Simulation summary

When YZn2Al2 [Fmmm] is calculated with MACE-MPA-0 (machine-learned potential), the cell volume per atom is 18.6 Å^3/atom.
We ran PBEsol on ordered Sn0.5Ge0.5 [Cm] and found that its cell volume per atom is 27.1 Å^3/atom.
We ran HSE06 on AgBHg2Se4 [I-4] ((001) in-plane biaxial strain of +1.6%) and found that its cell volume per atom is 24.4 Å^3/atom.
When SnGe5 [P3m1] (at 4.5 GPa) is calculated with HSE06, the cell volume per atom is 23.4 Å^3/atom.
We ran GFN1-xTB (tight binding) on AlAsGa4P4 [Imm2] ((010) in-plane biaxial strain of -0.8%) and found that its cell volume per atom is 22.2 Å^3/atom.
When LuS4Ta [C2/c] is calculated with optB88-vdW, the cell volume per atom is 20.9 Å^3/atom.
We ran BEEF-vdW on AlGaTe3 [Cmc2_1] and found that its cell volume per atom is 31.8 Å^3/atom.
When SrMgAgSn2 [I-4m2] is calculated with HSE06, the cell volume per atom is 26.7 Å^3/atom.
When Cd2HgPbSTe3 [Pm] is calculated with HSE06, the cell volume per atom is 35.5 Å^3/atom.
We ran PBEsol on CsF6Pb2Rb [Pm] (remark: doubtful) and found that its cell volume per atom is 23.9 Å^3/atom.
We ran r2SCAN on GaN [R3m] (at 7.5 gigapascals) and found that its cell volume per atom is 11.0 Å^3/atom. Experiment gives GaN (P63mc) at ambient pressure a volume of 11.52 Å³/atom (diffraction).
We ran PET-MAD-S 1.6 (machine-learned potential) on As7B8P [P3m1] and found that its cell volume per atom is 13.5 Å^3/atom.
When MoNiSi2 [P4/nmm] is calculated with PET-OMAD-S (machine-learned potential), the cell volume per atom is 12.8 Å^3/atom.
When Y4Cu3AgSn2 [Cm] is calculated with r2SCAN, the cell volume per atom is 21.9 Å^3/atom.
When AgCuGeS3SeSr [P1] is calculated with PET-OMAD-S (machine-learned potential), the cell volume per atom is 21.2 Å^3/atom.
When Mo [Pm-3n] is calculated with PBEsol, the cell volume per atom is 15.6 Å^3/atom. In experiments on Mo (Im-3m), the volume is 15.59 Å³/atom (diffraction).
When CoRh2Pt [I-4m2] is calculated with LDA, the cell volume per atom is 12.9 Å^3/atom.
We ran PBEsol on AgO4PbSc [I-4] (remark: doubtful: it relaxed to a cell whose proportions differ from the given one's by over 8%) and found that its cell volume per atom is 18.1 Å^3/atom.
When C2TiV2 [C2/m] is calculated with PBEsol (remark: doubtful: it relaxed to a cell whose proportions differ from the given one's by over 8%), the cell volume per atom is 10.8 Å^3/atom.
We ran SG4 on Ga2LaSc2 [I4/mmm] and found that its cell volume per atom is 23.4 Å^3/atom.
When Au3Ga [Pm-3m] is calculated with HSE06, the cell volume per atom is 17.2 Å^3/atom.
When Ge2ScY [Amm2] is calculated with LDA, the cell volume per atom is 19.8 Å^3/atom.
When NiO6SrTe [P312] ((0001) in-plane biaxial strain of +1.2%) is calculated with r2SCAN, the cell volume per atom is 13.4 Å^3/atom.
When AgAl2Co4Cu [Cmmm] is calculated with optB88-vdW, the cell volume per atom is 12.4 Å^3/atom.
We ran PBEsol on Fe5S4 [I4/m] and found that its cell volume per atom is 12.0 Å^3/atom.
We ran BEEF-vdW on Al4In2P3Sb3 [P3m1] and found that its cell volume per atom is 27.4 Å^3/atom.
We ran r2SCAN on CoNi3 [I4/mmm] and found that its cell volume per atom is 10.5 Å^3/atom.
We ran HSE06 on palmierite-type Ba3O8V2 ((0001) in-plane biaxial strain of -1%) and found that its cell volume per atom is 15.7 Å^3/atom. In experiments on unstrained Ba3O8V2 (R-3m), the volume is 15.79 Å³/atom (diffraction).
We ran HISS on HfGeSe4 [I41/a] and found that its cell volume per atom is 22.3 Å^3/atom.
We ran mBEEF on BrIK [C2/m] and found that its cell volume per atom is 45.2 Å^3/atom.
We ran r²SCAN+D3(BJ) on F5I [Cmc2_1] and found that its cell volume per atom is 16.1 Å^3/atom. Measurements on F5I (C2/c) find a volume of 15.91 Å³/atom (diffraction).
We ran BLYP on Ge7Si4Sn [P3m1] and found that its cell volume per atom is 25.0 Å^3/atom.